crystal & space group & system & theory & remark & calculated bandgap [eV] & measured \\
\hline
ZrRhAl$_5$ & #123 & -0.8% (100) biaxial strain & vdW-DF3-opt2 & - & 0.00 & - \\
NbW$_7$ & #123 & at 16 gigapascals & HISS+SOC & - & 0.00 & - \\
Y$_3$ScGa$_4$ & #229 & - & hybrid DFT (HSE06) & - & 0.00 & - \\
ordered Sn0.5Ge0.5Se0.125S0.125Te0.75 & P-1, #2 & - & MS1 & doubtful: the gap is so narrow that the bands may be crossed or inverted & 0.12 & - \\
rhodium (Rh) & - & ε = +2.4% along [111], all other strain components zero & hybrid DFT (HSE06) & - & 0.00 & unstrained Rh (Fm-3m): band gap = 0 eV (a metal, no gap) \\
α-MoO3 & Pnma & -0.8% biaxial strain in the (100) plane & hybrid DFT (HSE06) & - & 3.08 & unstrained MoO3 (orthorhombic layered, Pnma): band gap = 3.0 eV \\
FeMg6Ge2 & P-62m & -1.5% biaxial strain in the (11-20) plane & HSE03 & - & 0.00 & - \\
sodium hexafluorozirconate (Na$_2$ZrF$_6$) & #162 & - & DFT-PBEsol & - & 7.09 & - \\
germanium diselenide (GeSe$_2$) & #122 & - & mBJ & - & 2.46 & GeSe2 (amorphous): optical gap = 2.18 eV (298 K, Tauc gap) \\
Ir$_3$Ni$_5$ & #65 & - & DFT (r2SCAN) & - & 0.00 & - \\
CO2 & Pbcn & - & B1WC & - & 8.36 & - \\
Sr$_2$NiAg & #194 & - & hybrid DFT (HSE06) & - & 0.00 & - \\
bismuth dioxide (BiO$_2$) & #225 & - & MS-B86bl & - & 0.00 & BiO2 (monoclinic, C2/c): optical gap = 2.0 eV (powder, UV-Vis diffuse reflectance) \\
NaUF6 & R-3 & - & DFT-PBEsol & - & 0.80 & - \\
La$_2$IrO$_5$ & #87 & at 2.5 gigapascals & DFT-PBEsol & - & 0.00 & - \\
Zr5Mn3 & P4/mmm & on the lattice of Ta5Mn3 & DFT (r2SCAN) & - & 0.00 & - \\
Sn$_5$Ge$_3$O$_8$ & #107 & - & DFT-PBEsol & - & 0.30 & - \\
TaCu2 & Fd-3m & +1.6% biaxial strain in the (110) plane & DFT (LDA) & - & 0.00 & - \\
Pb$_3$Zn$_3$S$_4$Te$_2$ & #156 & - & DFT (r2SCAN) & - & 0.18 & - \\
1T-TiTe2 & P-3m1 & - & HSE06+D3(BJ) & - & 0.00 & band gap = 0 eV (metallic, no gap) \\
Lu6Bi2O & Fm-3m & - & TM & - & 0.00 & - \\
MgCdZn2O4 & I-4m2 & - & sX-LDA & - & 1.90 & - \\
Ni$_2$AgCu$_5$ & #12 & -1% (010) biaxial strain & hybrid DFT (HSE06) & - & 0.00 & - \\
FePt$_3$ & #139 & -1.5% (001) biaxial strain & DFT (LDA) & - & 0.00 & - \\